Simulation summary

Compound  Space group  System  Theory  Calculated energy band gap [eV]  experimental value
Ni6CoPt  P4/mmm, #123  -  r2SCAN+rVV10  0.0  -
PtPb4  Ccce  (001) surface, 10.0 Å film  optB88-vdW  0.0  bulk PtPb4 (tetragonal, related to C16, P4/nbm): band gap 0 eV (a metal, no gap)
BaTeO3(001)  P21/m, #11  20.3 Å thick layer  DFT (LDA)  2.7  BaTeO3 (P21/m): optical gap 3.8 eV (from a Tauc plot for direct transitions, at an unstated temperature, by diffuse reflectance, on a powder)
Zr3C2N  Immm  -  WC  0.0  -